First-principles data

MoCo3 [Pmmn], (100) surface, 6.0 Å film by r2SCAN+rVV10 (remark: doubtful) → E_vac − E_F 4.9 eV
stannite CCoTS, Mn substituting for Cu, 1 in 8 by vdW-DF-cx (remark: doubtful: it includes the strain energy of another functional's geometry) → ΔE_sub -0.1 eV
stannite copper cadmium germanium selenide, As substituting for Se, 1 in 16 by HSE06 (remark: doubtful: it includes the strain energy of another functional's geometry) → ΔE_sub 1.5 eV
YAgS2 [P-421m] by PBEsol → m_h* (harmonic average over directions) 0.627 m0, VRH shear modulus G 32.89 GPa, VRH Young's modulus 85.44 GPa, single-crystal elastic constant C11 112.6 GPa, single-crystal elastic constant C12 58.12 GPa, single-crystal elastic constant C13 51.19 GPa
Pb6S2TeSe3 [C2] by PET-MAD-S 1.6 (machine-learned potential) → Γ-point frequency of the computational cell's topmost phonon branch 173.0 cm-1, E_mix (ref. Pb3SSe2 and Pb3STe2, both C2/m) 6.708 meV per atom
Co3Ga, (100)-oriented film, about 7 Å thick, with In for the outermost Ga by HSE06 (remark: doubtful: the cells may be in different spin or electronic states, so their differences needn't come from the stated change) → mean density of states in a window of roughly ±0.2 eV centred on E_F 0.220 states/eV per atom, spin polarisation near the Fermi level 46.79 %, largest local spin magnetic moment μ_spin 2.153 μB
Bi2Hf3P2Ti [P3m1, trigonal], (11-20) facet, 3.8 Å film by GAM → calculated bandgap 0.0 eV
YMn2Ge2 [Fmmm] by PBEsol+DMFT → highest long-lived on-site d-electron moment in the paramagnetic (PM) phase 2.238 μB, maximum instantaneous local moment of a d shell 2.796 μB
Mg2O2S3Zn3 [P1, triclinic] by PBEsol → K_0 89 GPa
AlO6Ta2 [P42/mnm, tetragonal], (100) facet, 9.3 Å film by TASK → calculated minimum direct band gap 1.371 eV
C15 Cr2Nb, Na substituting for Cr, 1 in 16 by vdW-DF2 → ΔE_sub 3.6 eV
R-niobium(V) oxide [C2/m, monoclinic], (010) facet, 9.6 Å film by HSE03 → calculated minimum direct band gap 3.490 eV; vs expt.: bulk Nb2O5 (orthorhombic T-phase, Pbam): band gap 3.42 eV (powder, UV-vis spectroscopy)
Cs3Au2I [P4/mmm], neutral I vacancy, 24-atom cell, from the pure elements by HSE06 (remark: doubtful: it includes the strain energy of another functional's geometry) → energy of formation 3.4 eV
AsTiV [P4/nmm, tetragonal], (100) facet, 5.3 Å film by vdW-DF2 → E_vac − E_F 3.8 eV
AlGa2InNP3 [Cm, monoclinic] by r²SCAN → average distance from P to its 4 nearest neighbors 2.386 Å, average distance from N to its 4 nearest neighbors 2.092 Å
O6PbRuTe [P312, trigonal], (11-20) facet, 7.9 Å film by PBEsol → magnetic moment per atom 0.1 μ_B/atom
Ru2Si [C2/m], (100) surface, 4.9 Å film by r²SCAN → calculated bandgap 0.0 eV
Al3As2InSb2 [P3m1, trigonal], (11-20) facet, 8.5 Å film by optB88-vdW → VBM depth below vacuum 5.2 eV
RbHS [P21/m], (010) surface, 20.2 Å film by HSE12s → electron affinity (EA) 1.4 eV
zinc(II) oxide (ZnO) [R3m, rhombohedral], (11-20) facet, 8.1 Å film by PBEsol → electron affinity (EA) 4.8 eV; vs expt.: ZnO (P63mc): electron affinity 4.38 eV ((11-20) face)
cesium hexafluoroaurate (CsAuF6) [R-3m, rhombohedral], (11-20) facet, 12.1 Å film by PBEsol → electron affinity (EA) 6.4 eV
Rb2HgGeSe4 [I-4], (100) surface, 7.7 Å film by N12-SX → calculated bandgap 2.3 eV
Ga2Ir3Zn [P4/mmm, tetragonal], (110) facet, 6.4 Å film by HSE06 → calculated bandgap 0.0 eV
β-Y2Si2O7 [C2/m] by DD-r2SCANH → calculated largest energy gap near the Fermi level 8.345 eV, calculated E_gap (HOMO-LUMO) 8.345 eV
Au5Cu3 [Cmmm, orthorhombic] by r²SCAN (remark: doubtful: the k-mesh, or the interpolation on it, may be too coarse) → a 7.670 Å, b lattice parameter 8.073 Å, length of lattice vector c 3.976 Å
Cu2Yb [P63/mmc, hexagonal] by WC (remark: doubtful: the average over energy may be far from the value at the Fermi level itself, and can even change the other way) → mean density of states in a window of roughly ±0.4 eV centred on E_F 2.970 states/eV per atom
RuSi2Ta2 [C2/m, monoclinic], Ge substituting for Si, 1 in 12 by rev-vdW-DF2 (remark: doubtful: it includes the strain energy of another functional's geometry) → ΔE_sub 1.0 eV
OsTe2 [Pnnm], (100) surface, 5.3 Å film by HISS (remark: doubtful) → E_vac − E_F 4.8 eV
CY3 [Immm, orthorhombic], (010) facet, 9.9 Å film by PBEsol → E_vac − E_F 2.8 eV
dinickel silicide (Ni2Si) [Pmmn, orthorhombic], (010) facet, 5.6 Å film by MACE-MPA-0 (machine-learned potential) → E_surf 2.1 J/m²
AuIn4Pd5 [P4/mmm, tetragonal], Cu substituting for Au, 1 in 4 by PBEsol → ΔE_sub 0.2 eV
HfAuCu4 [F-43m], neutral Au vacancy, 24-atom cell by HISS → mean density of states in a window of roughly ±0.4 eV centred on E_F 0.348 states/eV per atom